{"formula": "Zn3PbSe2Te2", "sg": "Cm", "xc": "DFT (PBEsol)", "volume [Å³/atom]": 28}
{"formula": "HfMnBr6", "sg": "R-3", "xc": "DFT (PBEsol)", "formation energy [eV/atom]": -1.2}
{"formula": "ScPdCuSn", "sg": "F-43m", "xc": "TM", "density of states within about 0.2 eV of the Fermi level [states/eV per atom]": 0.356, "mean Fermi velocity [10⁵ m/s]": 5.276}
{"formula": "Al3Cu2La", "sg": "P6/mmm", "xc": "DFT (PBEsol)", "resistivity times mean free path, ρλ (in the basal plane) [10⁻¹⁶ Ω m²]": 15.44, "resistivity times mean free path, ρλ (along c) [10⁻¹⁶ Ω m²]": 20.27, "Poisson's ratio (Hill average)": 0.248, "longitudinal speed of sound in a polycrystal [km/s]": 5.680, "transverse speed of sound in a polycrystal [km/s]": 3.286, "elastic Debye temperature [K]": 420.0}
{"formula": "β-CuCNS", "sg": "P63mc", "experiment": "band gap = 3.6 eV", "xc": "HSE03", "theoretical band gap [eV]": 3.0}
{"formula": "B4AlP3As2", "sg": "R3m", "xc": "DFT (PBEsol)", "formation energy [eV/atom]": -0.2}
{"formula": "InSbSeTe2", "sg": "C2/m", "xc": "HSE06+D3(BJ)", "volume [Å³/atom]": 28}
{"formula": "KLiCu2Br4", "sg": "I222", "xc": "HISS", "theoretical band gap [eV]": 4.0}
{"formula": "full-Heusler AlFeCo2", "case": "-3.6% [001] uniaxial strain, lateral dimensions fixed", "xc": "DFT (PBEsol)", "lowest optical phonon at the zone centre (negative if imaginary) [cm⁻¹]": 265.1}
{"formula": "Al2SrS2Se2", "sg": "Cccm", "xc": "PET-OMat-S+D3(BJ) (machine-learned potential)", "bulk modulus [GPa]": 37}
{"formula": "In2Al5P3As4", "sg": "R3m", "case": "-4.5% uniaxial strain along [0001]", "xc": "DFT-LDA", "energy relative to the unstrained cell [meV/atom]": 18.93, "uniaxial stress, positive in tension [GPa]": -5.838}
{"formula": "cubic SnRuMn2", "sg": "F-43m", "case": "biaxial ε_∥ = -0.5%, (111) plane", "xc": "DFT-LDA", "theoretical band gap [eV]": 0.0}
{"formula": "Ag3LiNa2C6", "sg": "R32", "case": "uniaxial strain ∥ [11-20]: +0.75%", "xc": "r2SCAN+D3(BJ)-ATM", "mean electronic relative permittivity": 3.572, "long-wavelength refractive index (mean over directions)": 1.890}
{"formula": "PbMg2S3", "sg": "P-3m1", "xc": "WC", "hole mass (harmonic mean over directions) [m_e]": 0.396}
{"formula": "Zr5Ta", "sg": "P-62m", "xc": "DFT-LDA", "theoretical band gap [eV]": 0.0}
{"formula": "CaWO4", "sg": "I41/a", "case": "+3.38% shear strain between [110] and [001]", "xc": "DFT (PBEsol)", "theoretical smallest direct gap [eV]": 4.089}